Crystal & Symmetry & Case & experimental value & Theory & Remark & Result \\
\hline
Hf4S3Te3Se2 & - & atomically thin sheet, in-plane strain: -1%, biaxial & - & DFT (PBE) & - & energy relative to the unstrained structure 2.308 meV per atom; avg. in-plane σ_2D (tension > 0) -0.634 N/m \\
Zr4BNS2 & P-3m1 & - & - & PET-OMat-S (machine-learned potential) & - & lowest zone-center optical phonon frequency (negative if imaginary) 95.65 cm-1 \\
Hf2Co3Pt3B2 & P4mm & in the Hf2Rh3Pt3B2 lattice & - & r2SCAN meta-GGA & - & net magnetization 0.4 Bohr magnetons per atom \\
siderite (iron carbonate) & R-3c & alternating spin-up and spin-down (0001) planes & FeCO3 (R-3c): volume 9.75 Å³/atom (diffraction) & DFT (PBEsol) & - & volume per atom 9 Å³/atom \\
Ta6NbC7 & R-3m & at 3 GPa & - & r2SCAN meta-GGA & - & density of electronic states g(E) within roughly 0.4 eV on either side of the Fermi level 0.302 states/eV per atom \\
ThSi2 & P6/mmm & - & volume 20.38 Å³/atom (diffraction) & DFT (PBEsol) & - & volume per atom 20 Å³/atom \\
Bi2Te3 (bismuth telluride) & - & atomically thin sheet & - & PBEsol+D3 & - & valence band maximum below the vacuum level 5.4 eV \\
SnWO5 & Cm & +0.75% biaxial strain parallel to (001) & - & r2SCAN meta-GGA & - & volume per atom 13 Å³/atom \\
Ti3V2Si3 & P63/mcm & -1% biaxial strain in the (10-10) plane & - & PET-OMAD-S (machine-learned potential) & - & energy relative to the unstrained structure 2.714 meV per atom; average in-plane stress (tensile positive) -3.110 GPa \\
Pb2ZrSnO6 & P4mm & - & - & SevenNet-l3i5 (machine-learned potential) & - & volume per atom 15 Å³/atom \\
Ba2FeNbO6 (barium iron niobate) & P4/mmm & +3.6% uniaxial strain parallel to [001] & - & AM05+U & not the ground state & net magnetization 0.5 Bohr magnetons per atom \\
BaSrHfTiO6 & Cm & +2% axial strain along [001] at fixed cross-section & - & DFT (PBE) & doubtful & m_h* (harmonic average over directions) 1.474 m_e \\
TaSiC2 & P6_3mc & - & - & MACE-MPA-0 (machine-learned potential) & - & E_f 0.0 eV/atom \\
WS3 (tungsten trisulfide) & P6/mmm & at 6 GPa & - & DFT (PBEsol) & - & density of electronic states g(E) within roughly 0.4 eV on either side of the Fermi level 0.529 states/eV per atom \\
cubic cesium lead bromide & Pm-3m & applied [110]–[001] shear of +1.8% & - & DFT (PBEsol) & without LO-TO splitting & ω_max(Γ) 103 cm-1 \\
Li2H2SbCl & Pm & at 7.5 GPa & - & DFT (PBE) & - & volume per atom 13 Å³/atom \\